Computed values

According to hybrid DFT (HSE06), NiWO4 in P2/c (remark: of the electrons alone, at long wavelengths) has a refractive index of 2.21 and a birefringence of 0.121.

Experimentally, LuPd (Pm-3m) has a = 3.422 Å (diffraction). According to RPBE, CsCl-type LuPd in Pm-3m has a lattice constant a of 3.483 Å.

Measurements on CeFe4P12 (Im-3) find a = 7.792 Å (filled skutterudite, X-ray diffraction). According to revPBE+D3, skutterudite CeFe4P12 has a lattice constant a of 7.645 Å.

At the rVV10 level, TlSe-type thallium indium selenide shows a bulk modulus of 29 GPa.

When InN (P63mc) is measured, the volume is 15.39 Å³/atom (diffraction). At the DFT (r2SCAN) level, wurtzite indium(III) nitride in P6_3mc, no. 186 shows a volume of 15.6 Å³/atom.

According to revPBE, iseite (Mn2Mo3O8) has a formation energy of -1.67 eV/atom.

According to BLYP, Sc5Ga3 in P6_3/mcm, no. 193 has a volume of 22.1 Å³/atom.

According to r2SCAN0, manganese bismuth telluride in R-3m, no. 166 has an elastic constant C33 of 22.4 GPa, an elastic constant C44 of 9.9 GPa and an elastic constant C66 of 23.1 GPa.

When Zn3As2 (I41/acd) is measured, the band gap is 1.0 eV. According to HSE06+D3, Zn3As2 in P42/nmc has a calculated least direct gap of 0.61 eV.

When Y3Al5O12 (Ia-3d) is measured, the C44 is 115 GPa (ultrasonic velocities). According to revTPSS, YAG (Y3Al5O12) in Ia-3d has an elastic constant C33 of 319 GPa, an elastic constant C44 of 106 GPa and an elastic constant C66 of 106 GPa.

According to LAK, copper iron diselenide in P-42m, no. 111 (remark: in its own antiferromagnetic order) has a magnetic moment of 0.00 μB/atom.

At the RPBE level, full-Heusler Pd2HfGa shows a volume of 17.0 Å³/atom.

At the AM05 level, skutterudite rhodium triarsenide shows a calculated band gap of 0.00 eV.

Experiment gives CsF (Fm-3m) a bulk modulus of 23.89 GPa (NaCl structure, 298 K, from single-crystal elastic constants). According to r2SCAN, Reuss's bound at 300 K, rock-salt caesium fluoride in Fm-3m, no. 225 has a bulk modulus of 22 GPa.

Experiment gives CuGaS2 (I-42d) a = 5.351, c = 10.478 Å (chalcopyrite, single crystal, 293 K, single-crystal X-ray diffraction). At the r2SCAN+D3 level, chalcopyrite copper gallium disulfide in I-42d, no. 122 shows a lattice constant a of 5.291 Å and a lattice constant c of 10.459 Å.

At the HSE06, corrected for spin-orbit coupling level, CsYTe3O8 in R-3, no. 148 shows a calculated least direct gap of 4.74 eV.

Measurements on Bi12SiO20 (I23) find a shear modulus of 33 GPa, a Young's modulus of 84 GPa, a Poisson's ratio of 0.28, a C11 of 129.8 GPa and a C12 of 30.2 GPa. According to rVV10, sillenite bismuth silicon oxide has an isotropic shear modulus of 32.3 GPa, an isotropic Young's modulus of 82.5 GPa, an isotropic Poisson's ratio of 0.277, an elastic constant C11 of 123 GPa, an elastic constant C12 of 31.0 GPa and an elastic constant C13 of 31.0 GPa.

In experiments on Ga2O3 (C2/m), the volume is 10.44 Å³/atom (273 K, diffraction). At the MS2 level, β-gallia shows a volume of 10.6 Å³/atom.

Experimentally, BiTeI (P3m1) has a band gap of 0.36 eV (trigonal polar layered, optical spectroscopy). At the G0W0 from HSE06 level, BiTeI in P3m1 (on the r2SCAN+rVV10 structure) shows a calculated band gap of 1.93 eV.

At the DFT (LDA) level, benitoite-type BaTiSi3O9 shows a formation energy of -3.29 eV/atom.

At the DFT-PBEsol level, D023 HfAl3 in I4/mmm shows a volume of 16.8 Å³/atom.

According to r2SCAN-L, K3SmAs2S8 in C2/c, no. 15 has a formation energy of -1.04 eV/atom.

As measured, SrMoO4 (I41/a) has a highest zone-centre phonon of 886 cm⁻¹ (powder, FT-Raman). At the PET-OMat, harmonic, on a structure that the potential relaxed and DFT didn't level, scheelite-type strontium molybdate(VI) (remark: without LO-TO splitting) shows a highest zone-center phonon of 818 cm-1.

According to DFT-PBE, cubic perovskite strontium titanium oxide (remark: the highest polar mode's) has a TO phonon at Γ of 509 cm⁻¹.

According to HSEsol, mcconnellite (copper(I) chromite) (remark: in its own antiferromagnetic order) has a magnetic moment of 0.00 μB/atom.

According to r2SCAN0, wurtzite-stannite Cu2CdGeS4 in Pmn21 has a formation energy of -0.62 eV/atom.

In the lab, CsNO3 (P31) shows a = 10.902, c = 7.74 Å (diffraction). At the LAK level, caesium nitrate in P3_1, no. 144 shows a lattice constant a of 10.787 Å and a lattice constant c of 7.640 Å.

When BaFeF4 (Cmc21) is measured, the ordered moment is 4.2 μB (for Fe). At the HSE06+D3 level, BaFeF4 in Cmc2_1, no. 36 shows a spin moment of Fe of 3.42 μB.

At the HSEsol level, Nd2Ti2O7 in P21 (remark: 4f levels left out) shows a calculated band gap of 4.56 eV.

As measured, SrS (Fm-3m) has a smallest direct gap of 4.83 eV (NaCl structure, 2 K, at X). According to an optimally tuned hybrid with spin-orbit coupling, rock-salt strontium sulphide (lattice parameters and atomic positions from r2SCAN+rVV10) has a calculated least direct gap of 4.85 eV.

In experiments on SrSO4 (Pnma), the formation enthalpy is -1430 kJ/mol (298 K). According to LAK, celestine (SrSO4) in Pnma has a formation energy of -2.45 eV/atom.

In experiments on Ni3Al (Pm-3m), the Debye temperature is 391 K (calorimetric, specific heat). At the LAK level, L12 trinickel aluminide shows a longitudinal speed of sound of 6.33 km/s, a transverse speed of sound of 3.51 km/s and a Debye temperature of 505 K.